Simulation summary

Within SevenNet-0+D3(BJ) (machine-learned potential), LuScGe2O7 (space group C2) is found to have a volume per atom of 13.0 Å^3/atom.
Within DFT-PBEsol, Sc2GaAl3 (space group R-3m) is found to have a volume per atom of 17.5 Å^3/atom.
ZrTiCSe (space group R3m) was studied in PET-OMat-S (machine-learned potential), where its volume per atom equals 15.0 Å^3/atom.
lead dioxide (space group No. 87) (uniaxial [110] strain of -3%) was studied in CHGNet 0.3.0 (machine-learned potential), where its volume per atom equals 18.0 Å^3/atom. When unstrained PbO2 (P42/mnm) is measured, the volume is 13.87 Å³/atom (diffraction).